Calculated properties

InGaZnO4 (space group R3m) by MACE-MPA-0 (machine-learned potential) → formation energy -1.80 eV per atom
Al1 O3 Sc1 (space group C2/c) by rigid-ion Morse (force field) → energy relative to the R-3c structure -1.71 meV/atom
Al3 As4 B1 (space group P-43m) by PBE+D4 → volume 20.3 Å³ per atom
As1 B2 N1 (space group P3m1) by rev-vdW-DF2 → volume 9.9 Å³ per atom
Co1 Mo1 O6 Sr2 (space group Fm-3m) by DFT-PBEsol → density of states within about 0.2 eV of the Fermi level 0.414 states/eV per atom, largest spin moment on one atom 2.606 μB
Co1 Na4 O5 Sb1 (space group Cmcm) by PBE+U → magnetic moment 0.30 μB per atom
BaPbAsI (space group Pmm2) by DFT (LDA) (remark: doubtful: the gap is so narrow that the bands may be crossed or inverted) → computed band gap 0.07 eV
BN (space group P-6m2), +1% biaxial strain in the (0001) plane by rev-vdW-DF2 → volume 9.0 Å³ per atom; vs measured: unstrained BN (F-43m): volume 5.91 Å³/atom (diffraction)
W2GeSi3 (space group Amm2), -0.8% biaxial strain in the (001) plane by PW91 → density of states within about 0.2 eV of the Fermi level 0.131 states/eV per atom
Pt1 S2, freestanding sheet by DFT (r2SCAN) → ionization energy 6.64 eV
ordered AlAs$_{0.5}$Sb$_{0.5}$ (space group P3m1) by PET-OMat-S (machine-learned potential) → volume 26.8 Å³ per atom
Ge1 Rh1 (space group Pm-3m), shear strain of +4.5% between the [110] and [001] directions by DFT-PBE → mean distance to the nearest neighbour 2.613 Å, shortest distance from Rh to its first shell of neighbours 2.613 Å, longest distance from Rh to its first shell of neighbours 2.726 Å
Ge1 Hf1 O4 (space group P-42$_1$m), ε$_{biax}$ = +1.2% in the (001) plane by MACE-MPA-0 (machine-learned potential) → energy relative to the unstrained cell 3.009 meV/atom, mean in-plane stress, positive in tension 3.543 GPa
pyrite-type HAlO$_2$, initialized in the P213 phase by DFT-PBE → volume 7.0 Å³ per atom; vs measured: HAlO2 (Pnma): volume 7.38 Å³/atom (diffraction)
LaYGa2O6 (space group P3m1) by MACE-MPA-0 (machine-learned potential) → formation energy -2.48 eV per atom
Sb3 Sc1 Se1 Te5, freestanding sheet by PET-OMAD-S (machine-learned potential) (remark: without LO-TO splitting) → highest zone-center phonon 233 cm⁻¹
Cu1 K1 N2 V1 (space group P-4m2) by SevenNet-0 (machine-learned potential) (remark: without LO-TO splitting) → highest zone-center phonon 389 cm⁻¹
orthorhombic InS, relaxed from the Pnnm structure by DFT (LDA) → elastic Debye temperature 236.8 K
VFeSb (space group F-43m), on the lattice of NbFeSb by WC → shear modulus (Hill average) 44.17 GPa, Young's modulus (Hill average) 117.7 GPa, elastic constant C11 221.2 GPa, elastic constant C12 64.84 GPa, elastic constant C44 29.56 GPa
Ge1 Mo1 Si3 Ta1 (space group Amm2) by DFT-PBE → density of states within about 0.2 eV of the Fermi level 0.271 states/eV per atom
chalcopyrite AgGaS2 (space group I-42d) by DFT (r2SCAN) → computed smallest direct gap 1.540 eV; vs measured: band gap 2.62 eV (298 K)
CsCl-type RuSc by SevenNet-l3i5 (machine-learned potential) → shear modulus (Hill average) 41.64 GPa, Young's modulus (Hill average) 113.8 GPa, elastic constant C11 225.6 GPa, elastic constant C12 99.60 GPa, elastic constant C44 31.38 GPa, Poisson's ratio (Hill average) 0.366; vs measured: Young's modulus 155 GPa (B2)
Ba1 Sb2 (space group P2$_1$/m), +3% uniaxial deformation along [010] by DFT-PBE → longest distance from Ba to its first shell of neighbours 4.594 Å, mean transverse strain -0.839 %
O2 S1 Sc2 (space group P6$_3$/mmc) by rSCAN → electron effective mass 0.79 electron masses
ordered Mg$_{0.75}$Zn$_{0.25}$Te (space group R-3m) by PET-OMat-S (machine-learned potential) → volume 26.1 Å³ per atom
Mg1 O6 Sr2 W1 (space group I4/m) by LDA+U (remark: doubtful) → hole mass (harmonic mean over directions) 1.933 m_e
Nb1 P1 (space group Fm-3m) by DFT-PBE (remark: doubtful: differences from other cells or methods may come from unequal k-meshes, smearings or other settings) → formation energy -0.65 eV per atom
ordered Sn$_{0.5}$Ge$_{0.5}$O$_2$, freestanding sheet, uniaxial strain ε$_{xx}$ = +1.6%, x ∥ shortest lattice vector by hybrid DFT (HSE06) → ionization energy 9.64 eV
GaTe, sheet, -0.75% biaxial strain in its plane by DFT-PBE → hole mass (harmonic mean over directions) 2.155 m_e, energy relative to the unstrained cell 1.104 meV/atom, mean in-plane stress, positive in tension -0.539 N/m
Cd1 In8 Ni1 (space group C222) by DFT (LDA) (remark: doubtful: it includes the strain energy of another functional's geometry) → formation energy -0.01 eV per atom
wurtzite CdS (space group P6$_3$mc), ε$_{biax}$ = -1.6% in the (0001) plane by DFT-PBE (remark: doubtful) → mean electronic relative permittivity 6.117, long-wavelength refractive index (mean over directions) 2.473; vs measured: unstrained CdS (hexagonal, P63mc): electronic permittivity 5.3 (298 K); unstrained CdS (wurtzite, P63mc): refractive index 2.529
Hf1 N1 Zr1 (space group Pm), ε$_{biax}$ = -1.5% in the (001) plane by optB88-vdW → computed band gap 0.00 eV